Crystal; Space group; Functional; Result; lab value
CuNa2P4O12; C2/c; DFT-r2SCAN; Cu magnetic moment 0.74 μ_B; -
RbLiPaBr6; P-31c; r2SCAN+rVV10; Pa magnetic moment 0.97 μ_B; -
PdRuSc6; I4/mmm; DFT-r2SCAN; Pd magnetic moment 0.08 μ_B; -
NiCrAs; P-62m; DFT-r2SCAN; "Cr magnetic moment 3.19 μ_B; Ni magnetic moment -0.18 μ_B"; ordered moment = 1.25 μB (powder, for Cr, neutron diffraction), ordered moment = 0.15 μB (powder, for Ni, neutron diffraction)
Mg4Y5Ca; P4/mmm; DFT-r2SCAN; Ca magnetic moment 0.04 μ_B; -
RbKV2Cl8; R-3; r2SCAN+U+rVV10; V magnetic moment 1.66 μ_B; -
ZrAlSr2S5; Cmc21; DFT-r2SCAN; Zr magnetic moment 0.18 μ_B; -
SnInBa2O6; Fm-3m; DFT-r2SCAN; O magnetic moment 0.17 μ_B; -
In3ZnCo2Sc3; P-6; DFT-r2SCAN; Sc magnetic moment 0.12 μ_B; -
PuSrCsBr6; P-31c; r2SCAN+rVV10; Pu magnetic moment 4.80 μ_B; -
Chevrel-phase Mo6KS8; -; DFT-r2SCAN; Mo magnetic moment 0.12 μ_B; -
CrCaF5; P21/c; r2SCAN+U; Cr magnetic moment 2.36 μ_B; -
Zn4CrSc; F-43m; DFT-r2SCAN; "Sc magnetic moment -0.25 μ_B; Cr magnetic moment 3.60 μ_B; Zn magnetic moment -0.06 μ_B"; -
ReMnMg2N4; I-42m; DFT-r2SCAN; "Mn magnetic moment 3.65 μ_B; Re magnetic moment -0.20 μ_B"; -
AlCuNi2; Fm-3m; DFT-r2SCAN; Ni magnetic moment 0.17 μ_B; -
Fe2TaB2; P21/m; DFT-r2SCAN; Ta magnetic moment -0.07 μ_B; -